PtCu3 (Pm-3m), -1.2% biaxial strain in the (001) plane / HSE06 / theoretical energy band gap: 0.00 eV [lab value: unstrained PtCu3 (ordered L1_2, Pm-3m): band gap = 0 eV (metallic, no gap)]
ZrAl2Ga (I4/mmm, #139) / HSEsol / bulk modulus B0: 115 GPa
Ni2AuAg3 (P4/mmm, #123) / HISS / D(E) averaged from about 0.2 eV below to about 0.2 eV above EF: 0.234 states/eV per atom / electron spin polarization in an energy window around EF: -2.00 % / largest on-site spin moment: 1.015 μB
Cd3MnSe4 (R3m, #160) / HSE12s (remark: not the ground state; without LO-TO splitting) / highest Γ-point phonon frequency: 228 cm⁻¹
AlPO4 (aluminum orthophosphate) (I-4, #82) / TASK / theoretical Eg^dir: 8.993 eV
WZnAl2 (I-4m2), -2% biaxial strain in the (001) plane / PET-OMat-S (machine-learned potential) / volume: 14.4 Å³ per atom
ScAlIn (F-43m, #216) / HSE12s / D(E) averaged from about 0.2 eV below to about 0.2 eV above EF: 0.583 states/eV per atom / average vF: 5.231 10⁵ m/s / Hill shear modulus: 37.15 GPa / Young's modulus (Voigt–Reuss–Hill average): 93.38 GPa / second-order elastic constant C11: 110.5 GPa / second-order elastic constant C12: 40.70 GPa
Sn3GeC2Pb2 (R3m) / PBEsol / heat of formation: 0.68 eV per atom
MgLuY (I4mm) / r2SCAN+rVV10 (remark: doubtful: the average over energy may be far from the value at the Fermi level itself, and can even change the other way) / D(E) averaged from about 0.2 eV below to about 0.2 eV above EF: 1.300 states/eV per atom / average vF: 2.383 10⁵ m/s
delafossite PdCoO2 (R-3m), +0.8% biaxial strain in the (10-10) plane / optB88-vdW / D(E) averaged from about 0.2 eV below to about 0.2 eV above EF: 0.197 states/eV per atom / average vF: 4.465 10⁵ m/s / total energy per atom referenced to zero strain: 1.841 meV/atom / half-trace of the in-plane stress tensor (compression negative): 3.482 GPa
zinc-blende boron monophosphide (F-43m, #216), -0.8% uniaxial strain along [001] / PET-MAD-S 1.6 (machine-learned potential) / volume: 11.6 Å³ per atom [lab value: unstrained BP (F-43m): volume = 11.68 Å³/atom (diffraction)]
Y2Se3 (yttrium sesquiselenide) (R-3m, #166), on the lattice of Sc2Se3 / LDA / theoretical energy band gap: 0.61 eV
delafossite PtCoO2, +0.75% shear strain between [0001] and [11-20] / PBEsol / theoretical energy band gap: 0.00 eV [lab value: unstrained PtCoO2 (delafossite 3R, R-3m): band gap = 0 eV (metallic, no gap)]
Mg3PI3 (Pm, #6) / vdW-DF2 / CBM effective mass: 0.23 m_0
Nb5Si (Cmmm) / vdW-DF3-opt1 / volume: 16.9 Å³ per atom
Pb3Zn2Se5 (R3m, #160), +2% biaxial strain in the (0001) plane, other dimensions held / vdW-DF / theoretical Eg^dir: 1.042 eV
Zn2PN3 (Cmc21), -1% biaxial strain in the (010) plane / HSE06 / theoretical Eg^dir: 5.033 eV
Mg2Zn4S3Te3 (P3m1) / HSE06 / theoretical energy band gap: 1.39 eV
MgSiAs2 (magnesium silicon arsenide) (Pna2_1, #33) / r2SCAN+D3(BJ) / lowest optical-branch frequency at the BZ center (negative for an imaginary mode): 64.56 cm⁻¹ / mean electronic dielectric constant ε∞: 8.555 / orientationally averaged refractive index in the long-wavelength limit: 2.925
Mg3Zr2TiN6 (C2/m, #12) / r2SCAN / volume: 10.9 Å³ per atom
Sn2SiN4 (P2_1/m, #11) / PBEsol (remark: doubtful: two programs disagree under PBEsol) / heat of formation: -0.18 eV per atom
Y4FeRuNi2 (I4/mmm), -2.25% biaxial strain in the (110) plane / PET-OMat-S (machine-learned potential) / volume: 18.7 Å³ per atom
Hg2Zn3S5 (R3m, #160) / PBEsol / volume: 21.5 Å³ per atom
In3GaP3As (Amm2, #38) / HSE06 / theoretical energy band gap: 1.20 eV